DFT results

DFT-PBEsol gives TaMoVCrC2 (#99) (+2% strain along [110], no Poisson relaxation) an electronic DOS in a window of about ±0.2 eV centered on the Fermi energy of 0.530 states/eV per atom, a strain energy Es of 8.408 meV atom⁻¹ and a uniaxial stress (tension positive) of 11.73 GPa. DFT-HSE06 predicts that MoCu2 (#166) has a cell volume per atom of 13.4 A^3/atom. DFT-r2SCAN gives MoNiAl2 (#225) (biaxially strained by +3% in the (001) plane) an electronic DOS in a window of about ±0.2 eV centered on the Fermi energy of 0.844 states/eV per atom, a Fermi velocity averaged over the Fermi surface of 3.681 10⁵ m/s, an intraband plasma frequency ωp (isotropic average) of 5.416 eV, a basal-plane Drude plasma energy ħω_p of 5.567 eV, an intraband plasma energy for polarisation parallel to the c axis of 5.099 eV and a ⟨ρλ⟩ (orientational average) of 7.352 10⁻¹⁶ Ω m². DFT-HSE06 predicts that TaNi2Ga (#123) (lattice fixed to that of VNi2Ga) has an electronic DOS in a window of about ±0.2 eV centered on the Fermi energy of 0.529 states/eV per atom and a Fermi velocity averaged over the Fermi surface of 5.676 10⁵ m/s. DFT-r2SCAN gives monoclinic Ba2BiTaO6 (biaxially strained by +3% in the (100) plane) a unit cell dimension a of 10.48 Å, a b-axis lattice constant of 6.227 Å, a c-axis lattice parameter of 6.293 Å, a calculated density of 7.686 g/cm3, a nearest-neighbor distance averaged over all atoms of 2.185 Å and a d_min(Bi–first shell) of 2.299 Å. DFT (LDA) gives TaW2Ti (Imm2) an electronic DOS in a window of about ±0.4 eV centered on the Fermi energy of 0.923 states/eV per atom. MACE-MPA-0 (machine-learned potential) predicts that PtNi2Pb (I-4m2) has a C44 of 25.13 GPa, a polycrystalline Poisson's ratio ν (Hill average) of 0.407, a longitudinal wave speed cL in a polycrystal of 3.561 km s⁻¹, a vt (polycrystal) of 1.408 km s⁻¹ and a Debye temperature derived from elastic moduli of 191.9 K. DFT-HSE06 predicts that Ga2AlP3 (#119) (biaxially strained by +1.5% in the (001) plane) has a computed direct gap Eg,dir of 2.309 eV. PET-MAD-S 1.6 (machine-learned potential) gives Sr2PtI (#11) a cell volume per atom of 32.6 A^3/atom. DFT-HSE06 predicts that CaCu4In (#216) (+1.5% strain along [001], no Poisson relaxation) has an electronic DOS in a window of about ±0.2 eV centered on the Fermi energy of 0.394 states/eV per atom, a strain energy Es of 1.326 meV atom⁻¹ and a uniaxial stress (tension positive) of 1.727 GPa. optB88-vdW predicts that Sr4GeS5 (#79) (remark: without LO-TO splitting) has a highest-frequency Γ mode without LO–TO splitting of 236 1/cm. DFT-HSE06 predicts that monoclinic Cu2GeS3 (Cc) (-0.75% biaxial strain in the (001) plane) has a computed direct gap Eg,dir of 1.359 eV, a strain energy Es of 1.003 meV atom⁻¹ and an avg. in-plane stress (+ = tension) of -1.160 GPa. As measured, unstrained Cu2GeS3 (Cc) has a band gap of 1.65 eV (powder, 295 K, quantum-efficiency edge). r²SCANh gives CuNbO3 (#12) a cell volume per atom of 13.7 A^3/atom. Experiment gives it a volume of 13.54 Å³/atom (diffraction). DFT-PBEsol predicts that In6PAs4Sb (#156) has a lowest ω_opt(Γ) (< 0 if imaginary) of 24.85 1/cm. TM gives Ti3Co (P63/mmc) an electronic DOS in a window of about ±0.2 eV centered on the Fermi energy of 1.556 states/eV per atom. r²SCAN+D3(BJ) gives GeP (#166) an electronic DOS in a window of about ±0.2 eV centered on the Fermi energy of 0.035 states/eV per atom. vdW-DF3-opt1 gives PtAg (#187) a computed Eg of 0.00 eV. DFT-PBEsol gives Fe2Co3Si (#164) a vt (polycrystal) of 3.368 km s⁻¹ and a Debye temperature derived from elastic moduli of 508.4 K. DFT-r2SCAN predicts that ZrZnGa (#216) (lattice fixed to that of ZrCuGa) has an electronic DOS in a window of about ±0.2 eV centered on the Fermi energy of 0.466 states/eV per atom, a Fermi velocity averaged over the Fermi surface of 5.443 10⁵ m/s, an intraband plasma frequency ωp (isotropic average) of 4.591 eV and a ⟨ρλ⟩ (orientational average) of 13.04 10⁻¹⁶ Ω m². DFT-PBEsol gives scheelite-type YVO4 (I41/a) (+2% uniaxial strain along [001]) a cell volume per atom of 11.7 A^3/atom. Measurements on unstrained YVO4 (I41/amd) find a volume of 13.28 Å³/atom (diffraction). MACE-MPA-0 (machine-learned potential) gives Ga2PBi (I-42d) a lowest ω_opt(Γ) (< 0 if imaginary) of 54.45 1/cm. HSE06+BSE predicts that SnPbSi2O8 (#35) (lattice fixed to that of SnGeSi2O8) has a refractive index at λ = 589 nm from the Bethe–Salpeter equation of 1.979. DFT-HSE06 predicts that AlS (#166) (lattice fixed to that of GaS) has a computed direct gap Eg,dir of 3.311 eV. DFT-HSE06 predicts that Sr6Ca2N4Se (#160) (biaxially strained by +1.6% in the (0001) plane) has a computed direct gap Eg,dir of 0.824 eV, a strain energy Es of 3.217 meV atom⁻¹ and an avg. in-plane stress (+ = tension) of 1.176 GPa. r²SCAN+D3(BJ) predicts that Ba4Hf3O10 (#139) (P = 4 GPa) has a lowest ω_opt(Γ) (< 0 if imaginary) of 52.31 1/cm, a ⟨ε∞⟩ of 4.237, a zero-frequency electronic refractive index (directional average) of 2.058 and an extraordinary minus ordinary refractive index of 0.013. DFT-r2SCAN gives Ag2TlBiCl6 (#146) (biaxially strained by +1% in the (0001) plane) (remark: without LO-TO splitting) a highest-frequency Γ mode without LO–TO splitting of 252 1/cm. HISS+SOC predicts that Ta2NbCN2 (#6) (+4.5% shear, axes [100] and [010]) has an electronic DOS in a window of about ±0.2 eV centered on the Fermi energy of 0.165 states/eV per atom, a strain energy Es of 12.65 meV atom⁻¹ and a shearing stress of 7.780 GPa. DFT-PBEsol predicts that Al3P2As (#119) has a ΔHf of -0.52 eV atom⁻¹. mTASK gives TaNO (C2/m) (-2.4% biaxial strain in the (100) plane) a computed direct gap Eg,dir of 3.279 eV. As measured, unstrained TaNO (C2/m) has a smallest direct gap of 2.59 eV (powder, optical). MS-PBEl gives CaIrRhO6 (P312) an electronic DOS in a window of about ±0.2 eV centered on the Fermi energy of 0.592 states/eV per atom, a spin polarization near EF of 70.51 % and a largest local magnetic moment (spin contribution) of 0.842 μB. DFT-HSE06 predicts that ordered Mg0.6Hg0.4Te (#160) has a computed direct gap Eg,dir of 1.183 eV. DFT-HSE06 predicts that SnSi3 (R-3m) has a cell volume per atom of 23.4 A^3/atom.